Calculated properties

Ag2 Sc1 (space group I4/mmm) by HSE06 → formation energy from the elements -0.29 eV per atom
orthorhombic OsB2 (space group Pmmn) by AM05 → formation energy from the elements -0.24 eV per atom
omega-WB2 by BLYP → formation energy from the elements -0.23 eV per atom
hexagonal P4O10 by vdW-DF3-opt2 → formation energy from the elements -2.00 eV per atom; vs lab value: formation enthalpy = -2984 kJ/mol (hexagonal, 298.15 K, relative to white P)
orthorhombic ZnAs by revPBE → formation energy from the elements -0.11 eV per atom
L21 Ni2NbGa by BEEF-vdW → formation energy from the elements -0.33 eV per atom
Na2 O7 Ti3 (space group P2_1/m) by RPBE → formation energy from the elements -2.62 eV per atom; vs lab value: formation enthalpy = -3482 kJ/mol (298 K, Kubaschewski's thermochemical tables)
H4 Mg10 O18 Si3 (space group Pnn2) by rVV10 → formation energy from the elements -2.64 eV per atom; vs lab value: H4 Mg10 O18 Si3 (superhydrous B, Pnnm): formation enthalpy = -2.762 eV/atom (298 K, drop-solution calorimetry)
Heusler Ni2MnSn by AM05 → formation energy from the elements -0.17 eV per atom; vs lab value: formation enthalpy = -118.8 kJ/mol (298 K, direct reaction calorimetry)
Cl5 Hg7 In1 S6 (space group P-1) by HSE06 → formation energy from the elements -0.56 eV per atom
B2 HfCo (space group Pm-3m) by PBE0 → formation energy from the elements -0.51 eV per atom; vs lab value: formation enthalpy = -95 kJ/mol, or -0.4923 eV/atom (experimental value quoted from Guo and Kleppa)
Ba4 Ga4 Se12 Sn1 (space group P-42_1c) by HSE06, corrected for spin-orbit coupling → formation energy from the elements -1.35 eV per atom
Cr2 Hg1 S4 (space group Fd-3m) by OFR2 → formation energy from the elements -0.72 eV per atom
zinc-blende BSb by vdW-DF2 → formation energy from the elements 0.45 eV per atom
Hf3Ge2 (space group P4/mbm) by r2SCAN, corrected for spin-orbit coupling → formation energy from the elements -0.76 eV per atom
AlB2-type ScB2, r²SCAN-relaxed geometry by RPA → formation energy from the elements -0.88 eV per atom; vs lab value: formation enthalpy = -63.3 kcal/mol (298 K)
La3Te4 (space group I-43d) by revPBE+D3 → formation energy from the elements -1.65 eV per atom
Ba1 O8 Se1 V2 (space group Pnma) by r2SCAN+rVV10 → formation energy from the elements -2.37 eV per atom
Cu6 La4 Mn1 S10 (space group P-1) by vdW-DF-cx → formation energy from the elements -1.27 eV per atom
C15 ZrCr2 by HSEsol → formation energy from the elements 0.17 eV per atom
SrFe12O19 (space group P63/mmc) by PBE0 → formation energy from the elements -1.85 eV per atom
spherocobaltite (CoCO3) by rev-vdW-DF2 → formation energy from the elements -1.19 eV per atom; vs lab value: formation enthalpy = -713 kJ/mol (298 K)
antifluorite Rb2O (space group Fm-3m) by HSE06+D3 → formation energy from the elements -1.07 eV per atom; vs lab value: formation enthalpy = -82.9 kcal/mol (298 K)
In1 Li1 (space group Fd-3m) by r2SCAN → formation energy from the elements -0.36 eV per atom
Cs2 Se8 Sn3 Zn1 (space group P2_12_12_1) by rVV10 → formation energy from the elements -0.66 eV per atom
Ag1 Te2 Tl1 (space group I-4m2) by PBEsol → formation energy from the elements 0.00 eV per atom; vs lab value: formation enthalpy = -62.1 kJ/mol (298 K, EMF)
CsGeB3O7 (space group Pna21) by revTPSS → formation energy from the elements -2.23 eV per atom
Tl2Hg3Te4 (space group C2/c) by r2SCANh → formation energy from the elements -0.29 eV per atom
B1 In2 O12 P3 (space group P6_3/m) by rVV10 → formation energy from the elements -2.17 eV per atom
rock-salt ScN (space group Fm-3m) by PBE0 → formation energy from the elements -2.08 eV per atom; vs lab value: formation enthalpy = -1.474 eV/atom (single crystal, 298 K)
rhombohedral AgTaO3 (space group R3c) by rev-vdW-DF2 → formation energy from the elements -2.13 eV per atom
thenardite-type Cd2SiO4 by optB86b-vdW → formation energy from the elements -1.96 eV per atom